Simulation summary

| Crystal | Symmetry | System | Functional | Remark | Average volume per atom [Å³/atom] | experiment |
|---|---|---|---|---|---|---|
| CSi4 | Imm2, #44 | ε_biax = +3% in the (001) plane | MEAM (force field) | - | 16.7 | - |
| Pd-Cu-Sn compound Pd2CuSn | Fm-3m, #225 | at 4 GPa | optB88-vdW | - | 15.4 | - |
| LuScO3 | R3c | - | MACE-MPA-0 (machine-learned potential) | - | 12.7 | - |
| Pt-Cu-Ga compound Pt2Cu2Ga | R-3m, #166 | - | PBEsol | - | 13.7 | - |
| GaBPAs | R3m, #160 | - | r2SCAN | - | 16.9 | - |
| Sc4Co2NiZn | R-3m | - | HSE03 | - | 16.0 | - |
| C5P4 | R3c | - | PET-MAD-S 1.6+D3(BJ) (machine-learned potential) | - | 22.7 | - |
| Na2AlNiO4 | P2/m | - | MACE-MPA-0 (machine-learned potential) | not the ground state | 10.1 | - |
| Nb-V-Au compound Nb3VAu2 | Pm, #6 | - | r2SCAN | - | 16.9 | - |
| AgCNSe | Pnnm, #58 | - | HSE06 | - | 24.2 | - |
| Hf-Co-Ni-Pt compound Hf4Co2NiPt | Pm, #6 | at 10 GPa | PBEsol | - | 15.3 | - |
| Co-Cu-In compound Co2Cu3In5 | P3m1, #156 | at 4 GPa | PBEsol | - | 16.3 | - |
| rhombohedral FeBiO3 | R3c, #161 | - | r2SCAN | - | 12.4 | volume = 12.47 Å³/atom (295 K, diffraction) |
| Sn3Pb3Se2Te4 | C2/m, #12 | - | PET-MAD-S 1.6 (machine-learned potential) | - | 32.4 | - |
| Sb4S3 | R-3m | - | BEEF-vdW | - | 28.2 | - |
| MoSe2 | R-3m | - | LDA | - | 19.2 | - |